DFT results

Crystal; Symmetry; System; experiment; Theory; Remark; Highest optical phonon frequency at Γ [cm^-1]
ordered W0.5Mo0.5Se2; Pmma; +1% biaxial strain in the (001) plane, other dimensions held; -; PBE+D3(BJ); without LO-TO splitting; 336
Sr2PbZrO6; Fm-3m; at 5 GPa; -; PBEsol; without LO-TO splitting; 839
Sr2CaTi2O7; I4mm; -; -; MACE-MPA-0 (machine-learned potential); without LO-TO splitting; 701
BeZnO2; I-42d; -; -; PBE; without LO-TO splitting; 688
tungsten(IV) sulfide; -; atomically thin sheet; -; revPBE; without LO-TO splitting; 425
AlBP2; P3m1; -; -; LDA; without LO-TO splitting; 709
InAlP2; P-4m2; +2% biaxial strain in the (001) plane; -; PBEsol; without LO-TO splitting; 407
hcp Rh; P63/mmc; -; -; PBE; without LO-TO splitting; 238
rock-salt scandium monoantimonide; -; on the lattice of ScBi; -; PET-OMat-S (machine-learned potential); without LO-TO splitting; 167
GeSb2S2Te2; Cm; -; -; LDA; without LO-TO splitting; 297
YInB2N4; P2/m; -; -; PET-MAD-S 1.6 (machine-learned potential); without LO-TO splitting; 1700
Au2PdIn; P4/mmm; -; -; LDA; without LO-TO splitting; 179
Ge5Si; Imm2; +1% biaxial strain in the (001) plane; -; GFN1-xTB (tight binding); without LO-TO splitting; 305
Cu3NbS2O2; Cmm2; -; -; PBEsol; without LO-TO splitting; 735
CoAgAl2; P4/mmm; -; -; WC; without LO-TO splitting; 358
InGa3Se2S2; P3m1; -; -; PET-OMAD-S+D3(BJ) (machine-learned potential); without LO-TO splitting; 328
wurtzite ZnSe; P63mc; -0.5% uniaxial strain along [0001]; unstrained ZnSe (zinc blende, F-43m): highest zone-centre phonon = 205 cm⁻¹ (powder, 300 K, Raman scattering); PBEsol; without LO-TO splitting; 221
Sc5Al2N7; R-3m; -; -; PET-OMat-S (machine-learned potential); without LO-TO splitting; 686
Pb2SSe; -; sheet; -; r²SCAN; without LO-TO splitting; 251
GeSi5; Imm2; +3% uniaxial strain along [001]; -; GFN1-xTB (tight binding); without LO-TO splitting; 431
KLi2PS4; I-42m; -; -; PBE; without LO-TO splitting; 519
V2SnSiO8; Imm2; -; -; MACE-MPA-0 (machine-learned potential); without LO-TO splitting; 778
zirconium(IV) selenide; P-3m1; -4.5% uniaxial strain along [11-20], other dimensions held; -; LDA; without LO-TO splitting; 264
germanium(IV) oxide; I41/amd; -; GeO2 (rutile-type, P42/mnm): highest zone-centre phonon = 873 cm⁻¹ (300 K, micro-Raman spectroscopy); PBE; without LO-TO splitting; 769